First-principles data

Formula, Space group, Case, Method, Result, experiment
spinel Zn2SnO4, Fd-3m, "point defect V_Sn×, 28-atom cell, from the pure elements", MACE-MPA-0 (machine-learned potential), formation energy E_f 8.31 eV, -
PbFBr, P4/nmm, "S substituting for Br, 1 in 8", PBE, calculated maximum gap around the Fermi energy 2.114 eV; calculated ε(lowest unoccupied) − ε(highest occupied) 0.245 eV, -
GaAl4Sb5, R3m, "point defect V_Ga×, 40-atom cell, from the pure elements", PBEsol, formation energy E_f 2.25 eV, -
Ga2NP, R3m, "point defect V_P×, 28-atom cell, from the pure elements", PBEsol, formation energy E_f 0.94 eV, -
In2AsSb, R3m, -, HSE06+D3(BJ)-ATM, calculated band gap 0.00 eV, "InAs0.50Sb0.50 (alloy, zinc blende, F-43m): band gap = 0.11 eV (film, 5 K, magneto-infrared transmission)"
ScSi2TaO8, I-4m2, "Ge substituting for Si (site 1 of 2), 1 in 6", PBEsol, calculated maximum gap around the Fermi energy 3.644 eV; calculated ε(lowest unoccupied) − ε(highest occupied) 3.644 eV, -
WC-type MoN, -, "(11-20) surface plane, 4.3 Å film", r²SCAN, work function φ 4.07 eV, MoN (phase not stated): work function = 5.33 eV (capacitor top electrode material)
InGa2As2Sb, P3m1, "(11-20) surface plane, 8.5 Å film", PBEsol, surface energy per unit area 0.46 J/m², -